Simulation summary

We ran mBEEF on RbCa2Cl5 (space group Immm, orthorhombic) (applied [010]–[100] shear of +1.2%) and found that its computed band gap is 5.72 eV. Measurements on MgGeN2 (Pna21) find a band gap of 4.28 eV (film, optical transmittance). When MgGeN2 (space group R3m, rhombohedral) is calculated with optB88-vdW, the computed band gap is 0.26 eV. When MgGa2Te2Se2 (space group C2, monoclinic) is calculated with RS-DDH, the computed band gap is 2.38 eV. When Ti3Rh2Ag (space group P4/mmm, tetragonal) is calculated with rev-vdW-DF2, the computed band gap is 0.00 eV. We ran PBEsol+D3(BJ) on InAl3N4 (space group Amm2, orthorhombic) (-1.5% isotropic strain within the (001) plane) and found that its computed band gap is 1.89 eV. We ran r2SCAN-L on C5N4 (space group R3c, rhombohedral) (at a pressure of 1.5 GPa) and found that its computed band gap is 5.80 eV. We ran HSEsol on AuIn2Sn2Sb (space group R-3m, rhombohedral) and found that its computed band gap is 0.00 eV. When GaAlB2N4 (space group R3m, rhombohedral) (at a pressure of 6 GPa) is calculated with hybrid DFT (HSE06), the computed band gap is 3.98 eV. When BiSbSeTe2 (space group P2/m) (+0.75% uniaxial strain along [010]) is calculated with r2SCAN+D3(BJ), the computed band gap is 0.32 eV. Experimentally, ZrS2 (1T, P-3m1) has a band gap of 1.68 eV. We ran r2SCAN+D3(BJ) on ZrS2 (space group R-3m, rhombohedral) and found that its computed band gap is 1.24 eV. We ran rVV10 on Ti2MoS4Se2 (space group P-6m2, hexagonal) and found that its computed band gap is 0.00 eV. We ran optB86b-vdW on Mg2Au2Al (space group C2/m, monoclinic) and found that its computed band gap is 0.00 eV. When AlB4N5 (space group R3m) (+1% biaxial strain in the (0001) plane) is calculated with DFT (r2SCAN), the computed band gap is 3.63 eV. When RuCuAl2 (space group R3m) (on the lattice of AgCuAl2) is calculated with hybrid DFT (HSE06), the computed band gap is 0.00 eV. We ran hybrid DFT (HSE06) on TiTa3 (space group Immm, orthorhombic) (at a pressure of 8 GPa) and found that its computed band gap is 0.00 eV. When MnCoPtAu (space group Pmmm, orthorhombic) is calculated with HSEsol (remark: not the ground state), the computed band gap is 0.00 eV. When MgCdZn2Se4 (space group R3m, rhombohedral) (constrained to the MgCdZn2S4 lattice) is calculated with DFT-PBEsol, the computed band gap is 1.27 eV. We ran DSH on BeZn4S3Se2 (space group R3m, rhombohedral) and found that its computed band gap is 3.34 eV. We ran hybrid DFT (HSE06) on SrCa2NAs (space group P4/mmm) and found that its computed band gap is 1.05 eV. We ran hybrid DFT (HSE06) on Na2VI3F (space group Immm, orthorhombic) and found that its computed band gap is 2.61 eV. We ran HSE12s on Ga2Se2Te (space group C2/m, monoclinic) and found that its computed band gap is 0.00 eV. When La2AgGa3 (space group Cm, monoclinic) is calculated with AM05, the computed band gap is 0.00 eV. When Cu2CdGeSeTe3 (space group Cm) (+1.5% biaxial strain in the (001) plane, other dimensions held) is calculated with HSE03+SOC, the computed band gap is 0.29 eV. We ran r2SCAN+D4 on FrCs2I3F6 (space group C2/m) and found that its computed band gap is 3.06 eV. In experiments on InN (P63mc), the band gap is 0.7 eV (photoluminescence). When InN is calculated with HSE12s, the computed band gap is 0.81 eV. Experiment gives GaAs0.5Sb0.5 (alloy, F-43m) a band gap of 0.81 eV. We ran hybrid DFT (HSE06) on Ga2AsSb (space group I-42d) and found that its computed band gap is 0.92 eV. When NaCaBN2 (space group I-4m2) is calculated with hybrid DFT (HSE06), the computed band gap is 3.01 eV. We ran hybrid DFT (HSE06) on ScAgSe2 (space group R3m, rhombohedral) (+3% strain along the [0001] axis, no transverse cell relaxation) and found that its computed band gap is 1.73 eV. When AlBP2 (space group R3m, rhombohedral) (at a pressure of 6 GPa) is calculated with DFT (LDA), the computed band gap is 0.30 eV. When Pt2CuAl2 (space group P3m1, trigonal) is calculated with DFT (r2SCAN), the computed band gap is 0.00 eV. When Sr2Cr3As2O2 (space group I-4m2, tetragonal) (-2% isotropic strain within the (001) plane) is calculated with HSEsol, the computed band gap is 0.00 eV. When Ba2Sc2Si2O (space group I4/mmm, tetragonal) is calculated with DFT (LDA), the computed band gap is 0.00 eV.